Calculated properties

compound  symmetry  system  lab value  theory  remark  result
Pt2 S2 Se1 Sn1 Te3  -  two-dimensional crystal  -  r2SCAN+rVV10  doubtful  E_vac − E_CBM 4.22 eV
ordered SnGe₀.₅Si₁.₅N₄  Pm, No. 6  -  -  DFT-PBEsol  -  shortest Sn–neighbor distance in the first coordination shell 1.963 Å; first-shell Sn bond distance (max.) 2.060 Å
ordered Si₀.₅Ge₀.₅  P3m1, No. 156  at 2 GPa  -  PET-OMAD-S (machine-learned potential)  -  mean atomic volume 20.8 Å3/atom
Al1 B3 Ga2 N6  P-6, No. 174  -  -  PET-OMAD-S+D3(BJ) (machine-learned potential)  -  lowest zone-center optical phonon frequency (negative if imaginary) -194.9 cm^-1
Al2AsSb  P-4m2  -1% uniaxial strain along [100]  -  rVV10  -  CBM effective mass 0.13 m_0
Pb2 S2 Se1 Sn1  Imm2, No. 44  +1% uniaxial strain along [100]  -  DFT (LDA)  -  mean atomic volume 25.0 Å3/atom
In1 O3 Sc1  R-3, No. 148  +0.5% biaxial strain in the (0001) plane  -  DFT-PBEsol  -  energy relative to the unstrained structure 0.568 meV per atom; half-trace of the in-plane stress tensor (compression negative) 1.644 GPa
ordered In₀.₅Ga₀.₅S  -  two-dimensional crystal, -0.5% biaxial strain in its plane  -  RPBE  -  CBM effective mass 0.23 m_0
Fe9PtNi2  P4/mmm  at 15 GPa  -  DFT-PBEsol  -  calculated electronic band gap 0.00 eV
Fe2 Pd1 Pt1  Pmmm, No. 47  -  -  PET-OMat-S (machine-learned potential)  -  ΔHf -0.16 eV per atom
As3 H1 Sr5  P6₃/mcm, No. 193  -  -  DFT (LDA)  -  calculated electronic band gap 0.57 eV
Ca3 O5 Zn2  R-3m, No. 166  -  -  rigid-ion Morse (force field)  -  bulk modulus K 135 GPa
Sn2GeSi  Pmm2  -1% biaxial strain in the (001) plane  -  GFN1-xTB (tight binding)  -  mean atomic volume 27.4 Å3/atom
Ga2 Se1 Te2  -  two-dimensional crystal  -  DFT-HSE06  doubtful: this k-mesh is coarse for a metal  work function φ 5.54 eV
ilmenite-type LiTaO₃  -  -  -  DFT-PBEsol  without LO-TO splitting  highest optical phonon frequency at Γ 777 cm^-1
tetradymite-type Sb2SeTe2  R-3m  -  -  PBE+D3(BJ)  -  lowest zone-center optical phonon frequency (negative if imaginary) 49.35 cm^-1
Ga2Al2PSb3  Pm  +2.25% biaxial strain in the (001) plane  -  DFT-PBEsol  -  energy relative to the unstrained structure 9.293 meV per atom; half-trace of the in-plane stress tensor (compression negative) 2.450 GPa
Ta1 Zr1  Cmmm, No. 65  -  -  r2SCAN+SOC  -  mean atomic volume 20.1 Å3/atom
fcc Ti  -  -  Ti (P63/mmc): Poisson's ratio = 0.34 (>99% pure), longitudinal speed of sound = 5.99 km/s (298 K), transverse speed of sound = 3.125 km/s (polycrystal, 295 K); Ti (phase not stated): Debye temperature = 420 K (calorimetric, from low-temperature heat capacity)  EAM (force field)  -  Voigt-Reuss-Hill Poisson ratio ν_VRH 0.345; vL (polycrystal) 5.697 km/s; transverse sound velocity vt of the polycrystalline aggregate 2.770 km/s; Debye temperature from elastic constants 354.1 K
D022 TaAl3  I4/mmm  -  -  DFT-PBEsol  -  near-Fermi-level density of states (DOS, window half-width ≈ 0.2 eV) 0.157 states/eV per atom; Fermi velocity averaged over the Fermi surface 3.431 10⁵ m/s
TiSiC2  P3m1  +3% biaxial strain in the (0001) plane  -  DFT-PBE  -  hole conductivity effective mass (directional harmonic mean) 5.122 m_0
Hf1 O3 Zn1  R3c, No. 161  -  -  DFT-PBEsol  -  mean atomic volume 11.5 Å3/atom
KInS2  R-3m  -  -  DFT-PBEsol  -  hole conductivity effective mass (directional harmonic mean) 0.667 m_0
ordered Hf₀.₅Ti₀.₅VO₄  Cmm2, No. 35  +2.4% uniaxial strain along [100], other dimensions held  -  DFT-PBE  doubtful  energy relative to the unstrained structure 7.549 meV per atom